Simulation summary

orthorhombic GeTe (No. 62) / r2SCAN+rVV10 / volume: 28 Å³ per atom; vs measured: GeTe (Fm-3m): volume 27.27 Å³/atom (diffraction)